formula  space group  system  theory  remark  result  measured
BiSbSeTe2  R3m  sheet, 2 layers  PBEsol+D3  doubtful  valence band maximum below the vacuum level 5.08 eV  -
strontium (Sr)  Im-3m, cubic  -  PET-OMAD-S (machine-learned potential)  -  average volume per atom 51.1 Å^3/atom  Sr (Fm-3m): volume = 56.32 Å³/atom (diffraction)
WO3  Pm-3m  neutral F interstitial, 32-atom cell  PBE  -  total magnetic moment per cell 0.998 μB; largest local spin magnetic moment μ_spin 0.488 μB  -
α-quartz germania  -  -  rigid-ion Morse (force field)  -  average volume per atom 16.6 Å^3/atom  volume = 13.53 Å³/atom (diffraction)
GeSc2Te4  I-4m2, tetragonal  -  MACE-MPA-0 (machine-learned potential)  -  formation energy per atom -0.83 eV/atom  -
HfPtSi2  Pmn21, orthorhombic  neutral Hf monovacancy (V(Hf)), vs. pure elements, 32 atoms/cell  PET-MAD-S 1.6 (machine-learned potential)  -  defect formation enthalpy ΔHf 2.19 eV  -
(11-20) Ga2NP surface  P3m1, trigonal  7.0 Å thick  PBE+D3(BJ)  -  valence band maximum below the vacuum level 5.31 eV  -
Ga4PN3  P-43m, cubic  Se substitutional on P (Se(P)), 1 of 4 replaced  PBEsol  -  length of lattice vector a 4.757 Å; average distance from the impurity site to the 4 nearest atoms 2.356 Å; atomic volume change ΔΩ/Ω0 0.944 %  -
ordered MoSeTe0.5S0.5  -  Ta substitutional on Mo (Ta(Mo)) (next to 2 Mo, 2 S, 3 Se and 1 Te) in a sheet, 1 of 12 replaced  optB88-vdW  doubtful  work function 5.19 eV  -
ordered AlP0.5As0.25Sb0.25  P-42m, tetragonal  Ge substitutional on P (Ge(P)), 1 of 8 replaced  PBE  -  substitution energy 1.81 eV  -
mohite (dicopper tin trisulfide)  -  P substitutional on S (P(S)) (site 1 of 3), 5.56% P substitution  r2SCAN  -  length of lattice vector a 6.651 Å; unit cell dimension b 11.49 Å; lattice parameter c 6.657 Å; average distance from the impurity site to the 4 nearest atoms 2.356 Å; atomic volume change ΔΩ/Ω0 -0.178 %  -
(0 1 0) ordered Ge0.5Si0.5O2 surface  P21/c, monoclinic  4.4 Å thick  PBE  -  calculated bandgap 3.09 eV  -
BiSbTe2  P3m1  Mo substituting for Sb (site 3 of 3), 1 in 9  PBE+D3(BJ)  doubtful  substitution energy 2.52 eV  -
cesium platinum iodide (Cs2PtI6)  Fm-3m, cubic  neutral Cs monovacancy (V(Cs)), simulation box of 36 atoms  r2SCAN  -  largest local spin magnetic moment μ_spin 0.029 μB  -
(1 1 0) PtCuO2 surface  Pmna, orthorhombic  8.2 Å thick  PBE  doubtful: it includes the strain energy of another functional's geometry  γ_surf 1.16 J m⁻²  -
HfZrNbTe6  Cm, monoclinic  atomically thin sheet, 2 monolayers  PBE+D3(BJ)  -  nearest-neighbor distance averaged over all atoms 2.837 Å; vertical height h between the lowest and highest atoms 10.32 Å; mean interlayer spacing ⟨d⟩ 6.595 Å  -